First-principles data

According to PBE+D3(BJ), defect chalcopyrite cadmium gallium selenide has a hole mass (harmonic mean over directions) of 0.289 m_e.

According to PW91, titanium dioxide-II (space group Pbcn, #60) (under biaxial strain of -1.5% in the (010) plane) has a calculated smallest direct gap of 2.663 eV. In the lab, unstrained TiO2 (anatase, I41/amd) shows a smallest direct gap of 3.98 eV (experiment quoted from earlier work).

At the MACE-MPA-0 (machine-learned potential) level, monoclinic YCeCu₂Se₄ (space group C2/m, #12) shows a volume of 26.0 Å³/atom.

According to DFT (PBEsol), tetragonal CuSc₂S₄ (space group I4/mmm, #139) has a volume of 18.1 Å³/atom.

According to PET-OMat-S (machine-learned potential), orthorhombic In₃Cu₃Ag₄ (space group Amm2, #38) (remark: without LO-TO splitting) has a highest zone-center phonon frequency of 174 cm-1.

According to HSE03, trigonal BiGe₂SbTe₅ (space group P3m1, #156) has a calculated band gap of 0.73 eV.

At the DFT (PBEsol) level, orthorhombic IrRhO₄ (space group Pmn2₁, #31) (+1.5% [100] uniaxial strain) shows a density of states within about 0.4 eV of the Fermi level of 0.512 states/eV per atom, an energy relative to the unstrained cell of 3.378 meV/atom and a uniaxial stress, positive in tension of 7.118 GPa.

According to PET-OMat-S (machine-learned potential), cubic barium hexaboride (space group Pm-3m, #221) (under biaxial strain of +1.5% in the (111) plane) has a volume of 11.4 Å³/atom. In the lab, unstrained BaB6 (Pm-3m) shows a volume of 11.11 Å³/atom (diffraction).